Within GGA-PBEsol, sodium antimonide in Pmm2 (remark: doubtful) is found to have a DOS near EF (about ±0.2 eV) of 0.218 states/eV per atom and a mean Fermi velocity ⟨vF⟩ of 6.773 10⁵ m/s.

Within PET-OMAD-S (machine-learned potential), NaAgCl2 in Amm2 is found to have a formation energy from the elements of -1.08 eV/atom.

TcReB₄ in C2/m (+0.75% biaxial strain in the (001) plane) was studied in MACE-MPA-0 (machine-learned potential), where its atomic volume equals 9.2 Å^3/atom.

caesium hexafluorobromate in R3̄ was studied in GGA-PBEsol, where its lowest ω_opt(Γ) (< 0 if imaginary) equals 54.25 cm-1.

FeRhPtAl in Pmmm (+2% uniaxial strain along [010]) was studied in PET-OMat-S (machine-learned potential), where its atomic volume equals 14.1 Å^3/atom.

Within LDA, BiYTe₂ in P3m1 is found to have a calculated band gap Eg of 0.00 eV.

Cs₃BrI₂ in I4/mmm was studied in SevenNet-l3i5 (machine-learned potential), where its atomic volume equals 57.4 Å^3/atom.

wurtzite MgO in P63mc (on the lattice of ZnO) was studied in r²SCAN, where its bulk modulus equals 125 GPa. In the lab, unstrained MgO (phase not stated) shows a bulk modulus of 164.6 GPa (single crystal, 73 K, from single-crystal elastic constants).

Within LDA, Hf₂GeSiO₈ in C2/m is found to have an effective mass of electrons of 0.42 m_0.

MgLa2TiO6 in R-3 was studied in GGA-PBEsol, where its formation energy from the elements equals -3.39 eV/atom.

Within optB88-vdW, tungsten phosphide in P6̄m2 is found to have an atomic volume of 14.8 Å^3/atom. Measurements on WP (Pnma) find a volume of 14.39 Å³/atom (diffraction).

Within PET-OMat-S (machine-learned potential), L10 FeNi in P4/mmm (at 6 GPa) is found to have an atomic volume of 10.2 Å^3/atom. In experiments on FeNi (P4/mmm) at ambient pressure, the volume is 11.49 Å³/atom (diffraction).

Within LDA+U, ordered Mg₀.₅Zn₀.₅O in P4/mmm (+1.5% biaxial strain in the (001) plane) (remark: without LO-TO splitting) is found to have a highest-frequency Γ mode without LO–TO splitting of 539 cm-1.

Within GGA-PBE, Al₄Zn₂Co in Cmcm is found to have a net magnetic moment μ of 0.00 μ_B/atom.

Al₂In₂N₃P in Pm was studied in GGA-PBEsol, where its volumetric mass density equals 4.957 g/cc, its average nearest-neighbor distance ⟨dNN⟩ equals 2.061 angstrom, its cell parameter a equals 5.805 angstrom, its unit cell dimension b equals 3.426 angstrom, its c-axis lattice parameter equals 6.007 angstrom and its ∠(a, c) of the conventional cell equals 90.73 degrees.

full-Heusler NbFe2Al in Fm-3m was studied in MACE-MPA-0 (machine-learned potential), where its Voigt–Reuss–Hill shear modulus equals 127.9 GPa, its Young's modulus E in the Hill approximation equals 324.1 GPa, its elastic stiffness constant C11 equals 373.6 GPa, its elastic stiffness constant C12 equals 160.1 GPa, its elastic stiffness constant C44 equals 144.4 GPa and its νH equals 0.267.

A sheet of HfSeTe (+2% biaxial strain in its plane) was studied in GGA-PBE, where its calculated band gap Eg equals 0.18 eV.

ordered Ga₀.₅Al₀.₅N in Cm was studied in r²SCAN (remark: doubtful: it includes the strain energy of another functional's geometry), where its formation energy from the elements equals -1.18 eV/atom.

SnGeO2 in Cm was studied in LDA, where its directionally averaged hole effective mass (harmonic mean) equals 1.046 m_0.

Within MACE-MPA-0 (machine-learned potential), VMnSi₂ in P2₁ (-3.6% uniaxial strain along [010]) is found to have an atomic volume of 12.3 Å^3/atom.

Within MACE-MPA-0 (machine-learned potential), GdYH2O4 in Pm is found to have a lowest ω_opt(Γ) (< 0 if imaginary) of 136.6 cm-1.

Within GGA-PBE, ordered Mg₀.₇₅Hg₀.₂₅ in Pm3̄m is found to have a bulk modulus of 53 GPa.

Within r²SCAN, Ti₃ZrSi₂Ge₂ in Pm (-1.6% biaxial strain in the (010) plane) is found to have a largest Zr–ligand distance in the first coordination shell of 2.930 angstrom and a strain component in the direction normal to (010) of 1.165 %.

Ba2S3 in I41md (+3% uniaxial strain along [001]) was studied in GGA-PBEsol, where its static dielectric constant equals 15.1.